First-principles data

crystal; space group; case; functional; remark; result; experimental value
Mg5ZnS2Te4; P3m1; -; r2SCAN meta-GGA; -; hole effective mass (harmonic mean over directions) 0.487 m_0; -
In4AsPSb2; I-4; -; SOGGA; -; wavenumber of the lowest-lying optical phonon at the Brillouin zone centre (negative if imaginary) 41.26 cm^-1; -
delafossite CuAlO2; R-3m; +3% biaxial strain in the (10-10) plane, other dimensions held; r2SCAN meta-GGA; without LO-TO splitting; top zone-centre optical mode 702 cm^-1; unstrained CuAlO2 (delafossite 3R, R-3m): highest zone-centre phonon 773 cm⁻¹ (powder, 300 K, Raman spectroscopy)
TeI3; Cm, no. 8; -; HSE06+D3; without LO-TO splitting; top zone-centre optical mode 189 cm^-1; -
WTe3Se8; R-3m, no. 166; external pressure of 4 GPa; r²SCAN+rVV10; -; V/N 24.6 Å3/atom; -
Co5Pt; Cmmm; -; r2SCAN meta-GGA; -; ΔHf -0.07 eV atom⁻¹; -
sodium hexafluorozirconate(IV); P-31m, no. 162; -; r2SCAN meta-GGA; -; "mean high-frequency relative permittivity 2.033; long-wavelength index of refraction (isotropic average) 1.426; birefringence (ne − no) 0.005"; -
Ti6Zn2As; P-62m, no. 189; -; DFT (PBEsol); -; "mean density of states in a window of roughly ±0.2 eV centred on EF 1.031 states/eV per atom; shear modulus (VRH average) 70.53 GPa; VRH Young's modulus 179.7 GPa; C11 221.2 GPa; C12 80.86 GPa; C13 98.93 GPa"; -
ScMoV4; F-43m, no. 216; -; WC; -; ΔHf 0.11 eV atom⁻¹; -
KLiPdF6; P312, no. 149; -; r2SCAN meta-GGA; -; calculated electronic band gap 2.82 eV; -
CdZnGaAl2; I4mm, no. 107; -; PET-OMAD-S (machine-learned potential); -; "C44 7.78 GPa; Poisson's ratio (Voigt–Reuss–Hill average) 0.405; longitudinal sound speed in the polycrystalline material 3.881 km/s; transverse elastic wave velocity in the polycrystal 1.551 km/s; elastic Debye temperature θD 197.8 K"; -
AuInPd; F-43m, no. 216; -; HSE12; -; V/N 20.9 Å3/atom; -